Computed values

face-centered cubic iridium, +3.6% uniaxial strain along [001], other dimensions held by DFT-PBE => density of states within about 0.2 eV of the Fermi energy 1.025 states/eV per atom, mean carrier speed at the Fermi energy 7.297 10⁵ m/s, free-carrier plasma energy averaged over all directions 10.07 eV, free-carrier plasma energy in the ab plane 10.01 eV, intraband plasma frequency ωp (E ∥ c) 10.18 eV, mean ρ0 × λ over crystal directions 3.812 10⁻¹⁶ Ω m²; vs lab value: Ir (Fm-3m): product of resistivity and mean free path 3.8 10⁻¹⁶ Ω m² (film, 295 K, by Fuchs' model, Fuchs-Sondheimer fit of resistivity against thickness)
NaMgAs (#129), -2% biaxial strain in the (001) plane by PET-OMat-S (machine-learned potential) => lattice thermal conductivity at 300 K, averaged over x, y and z 2.725 W/(m·K), κL perpendicular to c at 300 K 3.259 W/(m·K), phonon thermal conductivity along the c-axis at 300 K 1.656 W/(m·K), κl,avg (300 K, no isotope scattering) 2.777 W/(m·K)
magnesia (#225), at 6 GPa by PBE+D3(BJ) => calculated minimum vertical band gap 5.144 eV; vs lab value: MgO (Fm-3m) at ambient pressure: band gap 7.8 eV
zinc-blende indium(III) phosphide by PET-OMAD-S (machine-learned potential) => shear modulus (VRH average) 31.61 GPa, aggregate Young's modulus Y (VRH) 81.32 GPa, single-crystal elastic constant C11 90.39 GPa, single-crystal elastic constant C12 49.95 GPa, single-crystal elastic constant C44 42.64 GPa, Poisson's ratio νH in the Hill approximation 0.286; vs lab value: shear modulus 34 GPa, Young's modulus 95 GPa (polycrystal), C11 102.2 GPa (zinc-blende, single crystal, 298 K, average of three measurements, ultrasound velocity), C12 56.1 GPa, C44 46 GPa (cubic ZnS structure), Poisson's ratio 0.292 (isotropic average of measured elastic constants)
ScAlN2 (#166), -0.8% biaxial strain in the (0001) plane by AM05 => mean atomic volume 9.6 Å³/atom
boron nitride (#216) by PET-OMat-S (machine-learned potential) => mean atomic volume 5.9 Å³/atom; vs lab value: volume 5.91 Å³/atom (diffraction)
Ir3Pt (#187) by PET-OMAD-S (machine-learned potential) (remark: without LO-TO splitting) => highest Γ-point phonon frequency 204 cm^-1
anti-La2O3-type Mg3Sb2, -1% uniaxial strain along [11-20] by DFT-r2SCAN => E_strain 0.450 meV/atom, uniaxial stress σ (positive in tension) -0.559 GPa
zinc-blende CdTe (F-43m), at 4 GPa by DFT-PBEsol => mean atomic volume 31.3 Å³/atom; vs lab value: CdTe (F-43m) at ambient pressure: volume 34.01 Å³/atom (diffraction)
lead metaantimonate (#162) by PET-OMAD-S (machine-learned potential) => mean atomic volume 14.7 Å³/atom; vs lab value: volume 14.54 Å³/atom (diffraction)
Cd2SSe (P3m1) by DFT-PBEsol => cell length a 4.215 angstrom, lattice constant c 6.884 angstrom, D_calc 5.265 g cm⁻³, nearest-neighbor distance averaged over all atoms 2.555 angstrom
rock-salt barium monoselenide, at 3 GPa by optB88-vdW => average electron effective mass 0.36 m_e
B2AlP2As (#156) by DFT-PBEsol => ΔEf -0.09 eV per atom
Sc2GaN3 (#164) by PBEsol on HSE06 bands+SOC => spherically averaged electron mobility μn (300 K) 376.3 cm²/(V s), μe,ab (300 K) 383.0 cm²/(V s), electron mobility parallel to c at 300 K 362.8 cm²/(V s), hole mobility μh at 300 K (averaged over directions) 209.9 cm²/(V s), μh in the basal plane at 300 K 89.06 cm²/(V s), μh along c at 300 K 451.5 cm²/(V s)
B1 potassium fluoride by PBE+D3(BJ) => mean atomic volume 19.1 Å³/atom; vs lab value: volume 19.11 Å³/atom (diffraction)
TiSiC2 (#115), +2% biaxial strain in the (110) plane, other dimensions held by DFT-PBE => calculated minimum vertical band gap 0.365 eV
PtAgCu2 (#119) by DFT-r2SCAN => bulk modulus B0 166 GPa
scheelite-type BaMoO4 (I41/a) by DFT (LDA) => mean atomic volume 15.7 Å³/atom; vs lab value: volume 16.67 Å³/atom (298 K, diffraction)
TaLuS2 (P-6m2) by PET-OMat-S (machine-learned potential) => mean atomic volume 21.0 Å³/atom
CaC2-type lanthanum carbide by DFT-PBEsol => mean atomic volume 16.5 Å³/atom; vs lab value: volume 16.95 Å³/atom (diffraction)
GaAlN2 (#160) by PBE0@PBE => calculated minimum vertical band gap 4.648 eV
NiCu2Al3 (P4/mmm) by DFT-PBEsol (remark: without LO-TO splitting) => highest Γ-point phonon frequency 370 cm^-1
InAl2PAs2 (#119) by DFT-PBEsol => lowest zone-center optical phonon frequency (negative if imaginary) 62.17 cm^-1
O3-NaScO2 (R-3m) by DFT-PBEsol => single-crystal elastic constant C33 177.6 GPa, single-crystal elastic constant C44 51.65 GPa, Poisson's ratio νH in the Hill approximation 0.223, longitudinal sound velocity vl (polycrystalline) 7.713 km s⁻¹, shear sound speed (polycrystalline) 4.603 km s⁻¹, Debye temperature (elastic) 670.2 K
InGaN2 (P-4m2), +2% biaxial strain in the (110) plane by GFN1-xTB (tight binding) => mean atomic volume 15.1 Å³/atom
SiSn (#187), -2.4% biaxial strain in the (0001) plane by TPSS => E_strain 14.78 meV/atom, average in-plane stress (σxx + σyy)/2 (tensile > 0) -3.702 GPa
TiNbRu2 (#123) by DFT-PBEsol => single-crystal elastic constant C13 203.4 GPa, single-crystal elastic constant C33 333.8 GPa, single-crystal elastic constant C44 91.51 GPa, Poisson's ratio νH in the Hill approximation 0.342, longitudinal sound velocity vl (polycrystalline) 6.125 km s⁻¹, shear sound speed (polycrystalline) 3.002 km s⁻¹
spinel cadmium thioindate by DFT-PBEsol => orientationally averaged effective hole mass (harmonic average) 0.930 m_e; vs lab value: hole mass 0.3 m_e
Hf2CuAl (#123), on the lattice of Ti2CuAl by DFT-PBEsol => phonon resistivity ρph perpendicular to c at T = 300 K 13.23 μΩ-cm, phonon resistivity ρph parallel to c at T = 300 K 26.55 μΩ-cm, λ 0.310, 300 K electron mean free path 9.378 nm
ZrSiC2 (#156) by LAK (remark: doubtful: it includes the strain energy of another functional's geometry) => ΔEf -0.08 eV per atom
ScInN2 (#123) by PET-OMAD-S (machine-learned potential) => single-crystal elastic constant C44 117.7 GPa, Poisson's ratio νH in the Hill approximation 0.236, longitudinal sound velocity vl (polycrystalline) 7.173 km s⁻¹, shear sound speed (polycrystalline) 4.215 km s⁻¹, Debye temperature (elastic) 608.9 K
nickeline (nickel monoarsenide), +2% biaxial strain in the (0001) plane by DFT-PBEsol => phonon resistivity ρph perpendicular to c at T = 300 K 17.52 μΩ-cm, phonon resistivity ρph parallel to c at T = 300 K 20.75 μΩ-cm, λ 0.637, 300 K electron mean free path 4.833 nm; vs lab value: unstrained NiAs (P63/mmc): resistivity 34 μΩ cm (powder, 300 K, four-lead); unstrained NiAs (niccolite, P63/mmc): resistivity 200 μΩ cm (natural mineral sample)